Simulation summary

1. cubic cobalt monogermanide: LDA volume 11.6 Å³ per atom
2. PtPd$_3$ intermetallic (P-6m2), pressure: 2 GPa: LAK (remark: doubtful) density of states at the Fermi level 1.961 states/eV per atom
3. wurtzite aluminium nitride (P6$_3$mc), (11-20) in-plane biaxial strain of -4.5%: GGA-PBE lattice constant a 3.053 Å, lattice constant c 4.791 Å, density 3.388 g/cm³, mean distance to the nearest neighbour 1.863 Å, shortest distance from Al to its first shell of neighbours 1.863 Å, longest distance from Al to its first shell of neighbours 1.880 Å [measured: unstrained AlN (wurtzite, P63mc): a = 3.112, c = 4.981 Å, density 3.26 g/cm³ (300 K)]
4. ZnPb$_3$O$_4$ (zinc lead oxide) (P4mm), uniaxial strain ε = +1% along [100]: PBE+D3 volume 18.5 Å³ per atom
5. MgGaAlSe$_4$ (magnesium gallium aluminum selenide) (I-4), pressure: 2 GPa: GGA-PBEsol mean electron effective mass 0.21 electron masses
6. Cs6CuAgO2 (P-6m2), -1.5% biaxial strain in the (0001) plane: HSE (remark: doubtful: the differences between the cells may be largely numerical noise or rounding) theoretical smallest direct gap 2.322 eV
7. TaWRh$_6$ intermetallic (P4/mmm): GGA-PBE volume 14.6 Å³ per atom
8. HfNb$_3$O$_8$ (hafnium niobium oxide) (Pmmm): optB88-vdW (remark: doubtful: it includes the strain energy of another functional's geometry) formation energy -3.13 eV per atom
9. ZrLaNO$_2$ (I2$_1$2$_1$2$_1$): r²SCAN volume 14.2 Å³ per atom
10. PdSeS (Pca21): rev-vdW-DF2 (remark: doubtful) lattice constant c 7.436 Å
11. Hf5NbN6 (C2/m), +0.75% biaxial strain in the (001) plane: GGA-PBE theoretical band gap 0.00 eV
12. Hf3ZrSe3STe4 (Cm), +1.6% uniaxial strain along [010]: PBE+D3(BJ) density of states within about 0.4 eV of the Fermi level 0.212 states/eV per atom, energy relative to the unstrained cell 1.440 meV/atom, uniaxial stress, positive in tension 1.206 GPa
13. hcp Ru (P63/mmc), +2.25% biaxial strain in the (0001) plane, other dimensions held: EAM (force field) (remark: without LO-TO splitting) highest zone-center phonon frequency 337 cm⁻¹
14. AuCuNiSn intermetallic (Pmn2$_1$), uniaxial strain ε = +1% along [001]: GGA-PBE lattice constant a 4.426 Å, lattice constant b 4.723 Å, lattice constant c 5.964 Å, density 11.67 g/cm³, mean distance to the nearest neighbour 2.695 Å, shortest distance from Au to its first shell of neighbours 2.713 Å
15. L10 FeNi (P4/mmm), shear strain of +3.6% between the [110] and [001] directions: GGA-PBEsol density of states within about 0.2 eV of the Fermi level 0.641 states/eV per atom, mean Fermi velocity 4.518 10⁵ m/s, spin polarisation near the Fermi level -31.72 %, largest spin moment on one atom 2.531 μB, energy relative to the unstrained cell 6.440 meV/atom, shear stress 5.266 GPa [measured: unstrained Fe0.5Ni0.5 (alloy, Fm-3m): ordered moment 2.6 μB (for Fe, neutron diffraction and magnetometry)]
16. ordered GaP$_{0.5}$As$_{0.5}$ (Pmn2$_1$), (001) in-plane biaxial strain of +1%: r²SCAN (remark: without LO-TO splitting) highest zone-center phonon frequency 365 cm⁻¹
17. ordered CdS$_{0.25}$Se$_{0.25}$Te$_{0.5}$ (Pm), pressure: 1.5 GPa: GGA-PBE lattice constant a 6.230 Å, lattice constant b 4.435 Å, lattice constant c 8.899 Å, density 5.511 g/cm³, mean distance to the nearest neighbour 2.645 Å, shortest distance from Cd to its first shell of neighbours 2.551 Å
18. ordered WS$_{1.5}$Se$_{0.5}$, nanosheet: r²SCAN (remark: doubtful) electron affinity 3.49 eV
19. ordered Hf$_{0.5}$Ti$_{0.5}$S$_2$, nanosheet, both in-plane lattice constants changed by +3%: GGA-PBE mean in-plane stress, positive in tension 2.510 N/m
20. TiCoCu$_2$ intermetallic (Pmmm): WC density of states within about 0.2 eV of the Fermi level 0.626 states/eV per atom, mean Fermi velocity 3.135 10⁵ m/s, spin polarisation near the Fermi level -20.15 %, largest spin moment on one atom 0.597 μB
21. rutile titanium(IV) oxide (P4$_2$/mnm), (100) in-plane biaxial strain of -1.5%: PBE0 theoretical band gap 4.17 eV [measured: unstrained TiO2 (rutile, P42/mnm): band gap 3.1 eV]
22. Gd2SiMoO8 (I-4): GGA-PBEsol lattice constant a 5.065 Å, lattice constant c 11.06 Å, density 6.631 g/cm³, mean distance to the nearest neighbour 1.827 Å
23. RuTeSe (Pmn21): r²SCAN volume 20.8 Å³ per atom
24. ordered SrHf$_{0.5}$Ti$_{0.5}$O$_3$ (Amm2), ε = -3% along [010], all other strain components zero: SevenNet-0 (machine-learned potential) energy relative to the unstrained cell 9.895 meV/atom, uniaxial stress, positive in tension -8.103 GPa
25. Nb$_2$WVO$_8$ (niobium tungsten vanadium oxide) (C2/m), (100) in-plane biaxial strain of +1.6%: HSE (remark: not the ground state) theoretical band gap 0.00 eV
26. B$_4$PN$_3$ (P-43m): WC theoretical band gap 1.56 eV
27. PbGe11 (P3m1): PET-OMAD-S (machine-learned potential) (remark: without LO-TO splitting) highest zone-center phonon frequency 273 cm⁻¹
28. magnesium germanium nitride (MgGeN$_2$) (P3m1), (0001) in-plane biaxial strain of -0.5%: GLLB-SC theoretical band gap 1.34 eV [measured: MgGeN2 (Pna21): band gap 4.28 eV (film, optical transmittance)]
29. CaMgZnN2 (P2/c): GGA-PBE (remark: without LO-TO splitting) highest zone-center phonon frequency 547 cm⁻¹
30. Ta$_2$AlN$_3$ (tantalum aluminum nitride) (Immm), pressure: 8 GPa: PET-OMat-S (machine-learned potential) volume 9.8 Å³ per atom
31. ordered ZnS$_{0.6}$Te$_{0.4}$ (C2): GGA-PBEsol shortest distance from S to its first shell of neighbours 2.333 Å, longest distance from S to its first shell of neighbours 2.358 Å
32. ordered Hf$_{0.75}$Ti$_{0.25}$N (Pm-3m): r²SCAN volume 11.1 Å³ per atom